Simulation summary

Task: estimate the r²SCAN result for a Br interstitial in monoclinic Sr3W2O9 (C2/c) (remark: for that concentration alone, with the framework broken).
Answer: E_b of one added Br atom -4.03 eV

Task: estimate the r²SCAN result for Ba4ZrO6 (R-3c).
Answer: computed band gap 3.6 eV

Task: estimate the r²SCAN result for the (5 1 0) face of monoclinic Mn3Ni7 (C2/m) (remark: on (510), next to Mn and Ni).
Answer: r²SCAN co-adsorption energy of adjacent H2 fragments -1.14 eV

Task: estimate the r²SCAN result for tetragonal BaAg2Ge2 (I4/mmm).
Answer: average volume per atom 23 Å3/atom
In experiments on it, the volume is 22.42 Å³/atom (diffraction).

Task: estimate the the study of doping limits (r2SCAN, against HSE06's band edges) result for zinc-blende ZnS.
Answer: n-type doping limit below the CBM 0.11 eV and p-type Fermi-level pinning energy above the valence-band maximum -0.36 eV

Q: What does r²SCAN give for trigonal Ti24Ga8C16O (P3m1) (non-spin-polarized)?
A: The ρ is 5.22 g/cm³, the cohesive energy E_c is 6.27 eV per atom and the D(E_F) is 0.29 per eV per atom.

Q: What does the study of adsorption in HSE06+D4 (starting from r2SCAN's structures) give for the (10-11) face of rhombohedral Mo3N2 (R-3m)?
A: The HSE06+D4 adsorption energy of hydrogen is -1.32 eV.

Task: estimate the r²SCAN result for the (1 0 0) face of orthorhombic SnIrSe (Pbca).
Answer: surface energy 1.1 J m-2

Task: estimate the r²SCAN result for tetragonal MgPt5Sb (P4/mmm).
Answer: formation energy per atom -0.5 eV per atom

Task: estimate the the study of a defect (r2SCAN, against HSE06's band edges, with one trapped carrier's self-interaction removed) result for a B substitutional on Si in forsterite (Mg2SiO4).
Answer: defect formation energy at mid-gap under the most favorable growth conditions 0.45 eV

Task: estimate the r²SCAN result for the (1 1 1) face of cubic CaHg3Sn (Pm-3m).
Answer: surface energy 0.4 J m-2

Q: What does rev-vdW-DF2 give for orthorhombic La3Sb2S (Fddd)?
A: The ρ is 6.14 g/cm³, the decomposition energy ΔE_d (compound minus competing phases) is 34 meV per atom and the D(E_F) is 0.38 per eV per atom.

Q: What does HSE06 with spin-orbit coupling where it matters, over all directions give for calcite-type AlBO3 (R-3c)?
A: The average electron effective mass is 0.95 m₀.

Task: estimate the r²SCAN result for the (0 1 1) face of triclinic La8CrV7O32 (P1).
Answer: surface energy 0.6 J m-2

Q: What does r2SCAN, initial state alone give for monoclinic WO3 (P21/c) (element: O)?
A: The average O 1s binding energy in the initial-state approximation is 527.03 eV and the maximum O 1s BE difference between sites (initial-state estimate) is 0.20 eV.

Q: What does r²SCAN give for the (102) surface of Mg2TeS (I-42d)?
A: The IP is 6.0 eV.